Calculated properties

- KW3Se3 (P63/m, no. 176): r²SCAN+rVV10 average volume per atom 22.8 Å³/atom
- BiAu3S3 (R3c, no. 161): r²SCAN average volume per atom 23.3 Å³/atom
- Bi2Mn2Te5 (P-3m1, no. 164): r²SCAN+rVV10 average volume per atom 30.3 Å³/atom
- cadmium zirconate (Pnma, no. 62): r²SCAN average volume per atom 12.6 Å³/atom
- ZrSiP2N6 (C2/c, no. 15): r²SCAN average volume per atom 9.5 Å³/atom
- Hg3Se2F2 (I213, no. 199): r²SCAN+D4 average volume per atom 21.0 Å³/atom
- Ce2MgB6C3 (P6/mmm, no. 191): r²SCAN average volume per atom 10.9 Å³/atom
- Sc2Cu3Sn3 (P63/mcm, no. 193), without spin polarization: r²SCAN average volume per atom 19.8 Å³/atom
- Mn4B6O13 (I-43m, no. 217): r²SCAN+U average volume per atom 9.6 Å³/atom
- MnGeF8 (C2/m, no. 12): r²SCAN+U average volume per atom 11.9 Å³/atom
- NaGdTe2 (R-3m, no. 166): r²SCAN average volume per atom 32.3 Å³/atom
- KMg(CO3)(HCO3)·H2O (P21, no. 4): PBE0 average volume per atom 11.7 Å³/atom
- Ni3V2S6 (R-3): r²SCAN average volume per atom 15.4 Å³/atom
- NaAg3Bi2O6 (P6322, no. 182): r²SCAN average volume per atom 16.6 Å³/atom
- orthorhombic palladium diselenide: r²SCAN+rVV10 average volume per atom 21.9 Å³/atom; vs measured: volume 21.20 Å³/atom (diffraction)
- Ni3Fe2GeO8 (R-3m, no. 166): r²SCAN average volume per atom 10.1 Å³/atom